Within PBEsol, C54-TiSi2 is found to have a mean atomic volume of 13.8 A^3/atom. When it is measured, the volume is 14.14 Å³/atom (diffraction).